Computed values

SnF4 (space group I41/amd)
functional: DFT-r2SCAN
electronic permittivity: 2.50
ionic permittivity: 5.43
refractive index: 1.58
birefringence: 0.072
reflectance below the gap: 0.051
electronic polarisability: 4.68 Å³ per formula unit

KNaSe (space group Pnma), electrons
functional: r²SCAN with spin–orbit coupling
Seebeck coefficient at 600 K (doping 1e+18 per cm³): -414 μV/K
Seebeck coefficient at 600 K (doping 1e+19 per cm³): -223 μV/K
Seebeck coefficient at 600 K (doping 1e+20 per cm³): -76 μV/K

monoclinic lithium metavanadate
functional: DFT-r2SCAN
remark: has imaginary modes
most imaginary phonon frequency: -47 cm-1
highest phonon frequency: 1048 cm-1
highest longitudinal phonon frequency at gamma: 1042 cm-1

yttrium fluoride (YF3) (space group #176)
functional: DFT-r2SCAN
volume: 13.3 Å³ per atom
experimental value: YF3 (Pnma): volume 11.96 Å³/atom (diffraction)